Computed values

La₄RhAg₃ intermetallic (Pmm2, #25) was studied in PBEsol, where its volume equals 26 Å^3/atom.
Within r2SCAN, CoNi3Al4 (Pmmm) (+2% biaxial strain in the (100) plane) is found to have a lattice constant a of 2.767 Å, a lattice constant b of 4.137 Å, a lattice constant c of 8.283 Å, a calculated density of 6.007 g/cc, a mean NN distance of 2.477 Å and a distance from aluminum to the closest atom in its first coordination shell of 2.471 Å.
Within MS-PBEl, NaCl-type neptunium antimonide is found to have a N(E) within ~0.2 eV of EF of 1.927 states/eV per atom, an avg. Fermi velocity vF of 0.856 10⁵ m/s, a degree of spin polarisation around EF of 93.28 % and a highest spin magnetic moment among all atomic sites of 3.776 μ_B. In experiments on it, the ordered moment is 2.5 μB (polycrystal, for Np).
Within HSE06, W3Si5C8 (P3m1) (remark: doubtful: it includes the strain energy of another functional's geometry) is found to have a formation energy from the elements of 0.2 eV per atom.
Within r2SCAN, As₄LaSc₃Se₄ (Pm, #6) ((010)-plane biaxial strain: +0.75%) is found to have a volume of 22 Å^3/atom.
In3B3N4As2 (Amm2) was studied in r2SCAN+D3(BJ), where its calculated density equals 4.890 g/cc, its mean NN distance equals 1.730 Å, its lattice constant a equals 5.739 Å, its lattice constant b equals 2.832 Å, its lattice constant c equals 24.35 Å and its average first-shell bond length around the In site equals 2.103 Å.
Within PBEsol, PtFe₆Ni₇ intermetallic (P4/mmm, #123) (at a pressure of 1.5 GPa) is found to have a degree of spin polarisation around EF of -31.71 % and a highest spin magnetic moment among all atomic sites of 2.597 μ_B.
Within HSEsol, molybdenum titanium sulfide (Mo₂TiS₆) (P3̄1m, #162) (fixed Hf₂TiS₆ cell) is found to have a highest spin magnetic moment among all atomic sites of 0.388 μ_B.
Ir₄HgIn₃ intermetallic (P4/mmm, #123) was studied in r2SCAN, where its volume equals 17 Å^3/atom.
Within r2SCAN, tantalum tungsten boride (Ta₂WB₆) (R3̄m, #166) (uniaxial strain ε = -2% along [112̄0]) is found to have a lattice constant a of 5.281 Å, a lattice constant c of 10.13 Å, a calculated density of 12.56 g/cc, a mean NN distance of 1.940 Å, a distance from tungsten to the closest atom in its first coordination shell of 2.412 Å and a d_max from W to its first coordination shell of 2.435 Å.
Ge₃Si₁₀Sn (R3m, #160) ((0001)-plane biaxial strain: -2%) was studied in r2SCAN, where its lattice constant a equals 3.848 Å, its lattice constant c equals 68.32 Å, its calculated density equals 3.511 g/cc, its mean NN distance equals 2.370 Å, its distance from germanium to the closest atom in its first coordination shell equals 2.371 Å and its d_max from Ge to its first coordination shell equals 2.518 Å.
Within SevenNet-l3i5 (machine-learned potential), manganese copper germanide (MnCu₁₄Ge) (P4/mmm, #123) is found to have a bulk modulus B of 144 GPa.
ScRh₄Al₃ intermetallic (R3̄m, #166) was studied in MACE-MPA-0 (machine-learned potential), where its VRH shear modulus G equals 88.06 GPa, its modulus of elasticity (Hill average) equals 228.2 GPa, its elastic modulus C11 equals 307.5 GPa, its elastic modulus C12 equals 129.9 GPa, its elastic modulus C13 equals 120.1 GPa and its elastic modulus C33 equals 320.1 GPa.
C₂CrN₃Ti₄ (I4mm, #107) was studied in r2SCAN (remark: not the ground state; doubtful), where its formation energy from the elements equals -1.4 eV per atom.
A two-dimensional (2D) nanosheet of GeSe₆Sn₂ (ε_biax = +1% in plane) was studied in r2SCAN, where its EA equals 5.5 eV.
LaNiAs2 (P4/nmm) was studied in HSE06, where its volume equals 20 Å^3/atom.
Br₈C₈O₂Te₂ (P1̄, #2) was studied in rVV10 (remark: doubtful), where its conduction-band effective mass equals 3.23 m0.
Na2InGaS4 (Amm2) was studied in HSE06, where its formation energy from the elements equals -1.0 eV per atom.
LiTiPtGa (F-43m) was studied in TASK, where its calculated bandgap energy equals 1.5 eV.
Within PBEsol, hafnium nickel arsenide (HfNi₆As) (P4/mmm, #123) is found to have a volume of 12 Å^3/atom.
tellurium dioxide (TeO₂) (C2/c, #15) was studied in r2SCAN+D3(BJ), where its formation energy from the elements equals -1.2 eV per atom. Experimentally, TeO2 (P43212) has a formation enthalpy of -322.7 kJ/mol, or -1.115 eV/atom (298.15 K).
Within r2SCAN, FeNi₅ intermetallic (P4/mmm, #123) ((001)-plane biaxial strain: +3%) is found to have a N(E) within ~0.2 eV of EF of 1.007 states/eV per atom, a degree of spin polarisation around EF of -69.71 % and a highest spin magnetic moment among all atomic sites of 2.926 μ_B.
Within SevenNet-0 (machine-learned potential), ZrGa₃ intermetallic (I4/mmm, #139) is found to have a VRH shear modulus G of 26.50 GPa, a modulus of elasticity (Hill average) of 72.37 GPa, an elastic modulus C11 of 135.6 GPa, an elastic modulus C12 of 113.7 GPa, an elastic modulus C13 of 49.54 GPa and an elastic modulus C33 of 127.0 GPa.
Within r2SCAN, Nb₂Mo₅ intermetallic (C2/m, #12) ((001)-plane biaxial strain: -3%) is found to have a calculated bandgap energy of 0.0 eV.